According to PET-OMat-S (machine-learned potential), CdCuVO4 (Cm) has a volume of 12 Å^3/atom. Experimentally, CdCuVO4 (Cmcm) has a volume of 12.72 Å³/atom (diffraction).
According to DFT-PBEsol, ordered RbMg0.5Hg0.5F3 (Fm-3m) has a volume of 16 Å^3/atom.
According to PBEsol+D3(BJ), Sr2TeBr2 (C2/m) has a volume of 34 Å^3/atom.
According to DFT-HSE06, CuAg2C3N3S3 (Cm) (under biaxial strain of +1.2% in the (001) plane) has a volume of 22 Å^3/atom.
According to DFT-r2SCAN, Ti2Si (I4/mcm) has a volume of 15 Å^3/atom.
According to PBEsol+D3(BJ), SrCu4Ag (R3m) has a volume of 16 Å^3/atom.
At the MACE-MPA-0 (machine-learned potential) level, TaRhAuMn (I-4m2) shows a volume of 16 Å^3/atom.
According to N12, tetragonal SrTiO3 (I4/mcm) has a volume of 12 Å^3/atom. In the lab, it shows a volume of 11.84 Å³/atom (diffraction).